Calculated properties

At the r2SCAN level, CaWAs3 (C2/m) shows a mean atomic volume of 25 A^3/atom.

At the r2SCAN level, MgTi2O4 (#227) (-2.4% uniaxial strain along [111]) shows a mean atomic volume of 11 A^3/atom.

According to rVV10, C10H10Br2N2Pd (#12) (remark: doubtful) has a harmonic mean of the directional hole effective masses of 4.299 m₀.

According to MGGAC, TaMoCo5Ru (#123) (remark: doubtful: a missing or small moment may come from starting with too little spin, or none) has a N(E) within ~0.2 eV of E_F of 0.644 states/eV per atom.

At the PBEsol level, Ag4In3Sb (#65) (remark: doubtful) shows a N(E) within ~0.2 eV of E_F of 0.404 states/eV per atom.

According to SCAN, Fr2KGaCl6 (Fm-3m) has a mean atomic volume of 31 A^3/atom.

At the vdW-DF-cx level, AlN (F-43m) (at 12 GPa) shows a mean atomic volume of 10 A^3/atom. As measured, AlN (P63mc) at ambient pressure has a volume of 10.43 Å³/atom (diffraction).

At the PBEsol level, ZrIrCo4 (#216) (+1.5% uniaxial strain along [001], other dimensions held) shows a ΔE vs. the undeformed cell of 2.791 meV/atom and a σ_uniaxial (tensile > 0) of 5.022 GPa.